crystal & space group & system & experiment & method & remark & result \\
\hline
ScMoNi6 & Pmm2 & - & - & DFT-r2SCAN & - & volume 12.0 Å³ per atom \\
LiGaGe2Se6 & Cc & - & - & DFT-PBE & - & volume 29.5 Å³ per atom \\
lithium pentaferrite & F-43m & compare: structure & - & LDA against the same structure & - & energy in LDA above the lower structure in its try's report -7 meV per atom \\
NbW3 & Fm-3m & treated as non-magnetic & - & DFT-r2SCAN & - & formation energy -0.06 eV per atom \\
BaZn(BF4)F3 & P21 & - & - & r2SCAN+rVV10 & - & magnetic moment 0.00 μB per atom \\
CdRh2Se4 & Fd-3m & - & - & r2SCAN+rVV10 & - & density 6.97 g/cm³; energy above competing phases 11 meV/atom; cohesive energy 3.97 eV/atom \\
NbFeSi & Pnma & - & - & DFT-r2SCAN & - & volume 13.9 Å³ per atom \\
ordered FeSe0.5S0.5 & P4mm & - & - & r2SCAN+rVV10 & - & density 4.71 g/cm³; energy above competing phases 0 meV/atom; cohesive energy 4.36 eV/atom \\
knorringite (Mg3Cr2Si3O12) & - & - & - & r2SCAN+U & - & computed band gap 4.00 eV \\
Cs2GeS4 & C2/m & - & volume 32.09 Å³/atom (293 K, diffraction) & r2SCAN+rVV10 & - & volume 31.7 Å³ per atom \\
RbCaIn2P3 & P42/mmc & - & - & DFT-HSE06 & - & computed least direct gap 1.09 eV \\
RbLiMnO3 & P-1 & - & - & r2SCAN+U & - & computed band gap 2.55 eV \\
orthorhombic samarium monoaluminate & - & treated as non-magnetic & SmAlO3 (perovskite, Pnma): shear modulus 123 GPa (isotropic aggregate) & DFT-PBE & - & shear modulus 110 GPa; Young's modulus 273 GPa \\
Na2Ni2TiO5 & P-1 & - & - & r2SCAN+U & - & volume 10.1 Å³ per atom \\
MnBO3 & C2/c & - & - & DFT-HSE06 & - & magnetic moment 0.00 μB per atom \\
MnCuGe & Cmcm & - & - & DFT-r2SCAN & - & largest atomic moment 3.50 μB; magnetisation 0.00 T; size of the spin polarisation at Fermi level 0.0 %; lead of parallel spins over the best other order -74 meV per magnetic atom \\
argentic fluoride & Pbca & - & - & DFT-PBE & - & magnetic moment 0.00 μB per atom \\
NaGaTe2 & I4/mcm & - & - & r2SCAN+rVV10 & - & magnetic moment 0.00 μB per atom \\
Sn2OF5 & C2/m & - & - & DFT-HSE06 & - & computed band gap 3.27 eV \\
CoMn3Te4 & I-42m & - & - & r2SCAN+rVV10 & - & magnetic moment 0.25 μB per atom \\
UZr2TaC4 & R3m & - & - & DFT-r2SCAN & - & largest atomic moment 1.18 μB; magnetisation 0.17 T; size of the spin polarisation at Fermi level 52 %; lead of parallel spins over the best other order 6 meV per magnetic atom \\
Li3CuS2 & Ibam & - & - & DFT-r2SCAN & - & volume 16.0 Å³ per atom \\
SBr3 & Pm-3m & - & - & r2SCAN+D4 & - & volume 32.3 Å³ per atom \\
CsMnF4 & P1 & - & CsMnF4 (P4/n): ordered moment 4 μB (for Mn, 2.2 K, neutron powder diffraction) & r2SCAN+U & the magnetic order is undecided & largest atomic moment 3.26 μB; magnetisation 0.39 T; lead of parallel spins over the best other order 0.0 meV per magnetic atom \\